DFT results

Compound; Space group; Case; Theory; Result; experiment
δ-niobium nitride; -; at the lattice parameters of HfN; MACE-MPA-0 (machine-learned potential); "polycrystalline P-wave velocity 6.284 km/s; shear sound speed (polycrystalline) 2.675 km/s; θD from the mean sound velocity 397.2 K"; "unstrained NbN (Fm-3m): Debye temperature = 363 K (calorimetric, heat capacity); unstrained NbN (hexagonal epsilon-NbN, P63/mmc): longitudinal speed of sound = 8.77 km/s (ceramic, 300 K, ultrasonic interferometry), transverse speed of sound = 4.91 km/s (ceramic, 300 K, ultrasonic interferometry)"
cubic BTO; -; relaxed from Pm-3m; MACE-MPA-0 (machine-learned potential); "polycrystalline P-wave velocity 7.267 km/s; shear sound speed (polycrystalline) 4.212 km/s; θD from the mean sound velocity 590.3 K"; BaTiO3 (P4mm): longitudinal speed of sound = 5.5 km/s, transverse speed of sound = 3160 m/s (298 K, poled ceramic, constant D (piezoelectrically stiffened))
GaAlB2N4; Pm, no. 6; -; DFT (PBE); "polycrystalline P-wave velocity 9.837 km/s; shear sound speed (polycrystalline) 5.557 km/s; θD from the mean sound velocity 899.5 K"; -
rocksalt lithium bromide; -; -; PET-MAD-S 1.6 (machine-learned potential); "polycrystalline P-wave velocity 3.861 km/s; shear sound speed (polycrystalline) 2.301 km/s; θD from the mean sound velocity 277.3 K"; longitudinal speed of sound = 3.622 km/s (NaCl structure, polycrystal, derived from elastic constants and density, VRH average), transverse speed of sound = 2.083 km/s (rock salt, 295 K, Hill average of single-crystal elastic constants, ultrasonic pulse), Debye temperature = 249 K (NaCl structure, 298 K, from elastic constants, from room-temperature elastic constants)
4H-GeC; P63mc; started as P63mc (form 2); DFT (PBEsol); "polycrystalline P-wave velocity 8.112 km/s; shear sound speed (polycrystalline) 5.079 km/s; θD from the mean sound velocity 729.9 K"; -
SrCaSn2O6; Fm-3m; -; rigid-ion Morse (force field); "polycrystalline P-wave velocity 6.973 km/s; shear sound speed (polycrystalline) 4.019 km/s; θD from the mean sound velocity 562.0 K"; -
LiAg2Al; Fm-3m, no. 225; -; PET-MAD-S 1.6 (machine-learned potential); "polycrystalline P-wave velocity 4.367 km/s; shear sound speed (polycrystalline) 2.361 km/s; θD from the mean sound velocity 314.1 K"; -
ordered CuBr0.75Cl0.25; Pm-3m, no. 221; -; DFT (PBE); "polycrystalline P-wave velocity 3.394 km/s; shear sound speed (polycrystalline) 1.319 km/s; θD from the mean sound velocity 166.2 K; harmonic average of the effective mass of holes over crystal directions 0.697 mₑ"; -
zinc-blende SiGe; F-43m; -; RPBE; "polycrystalline P-wave velocity 6.302 km/s; shear sound speed (polycrystalline) 3.916 km/s; θD from the mean sound velocity 452.3 K"; -
CsCl-type ruthenium monosilicide; Pm-3m, no. 221; -; PET-OMAD-S (machine-learned potential); "polycrystalline P-wave velocity 6.784 km/s; shear sound speed (polycrystalline) 3.610 km/s; θD from the mean sound velocity 520.1 K"; -
SrTaSbO6; F-43m, no. 216; -; SevenNet-0+D3(BJ) (machine-learned potential); "polycrystalline P-wave velocity 7.087 km/s; shear sound speed (polycrystalline) 4.008 km/s; θD from the mean sound velocity 554.0 K"; -
L12 Fe3Pt; Pm-3m, no. 221; -; PET-OMat-S (machine-learned potential); "polycrystalline P-wave velocity 4.005 km/s; shear sound speed (polycrystalline) 1.834 km/s; θD from the mean sound velocity 261.3 K"; -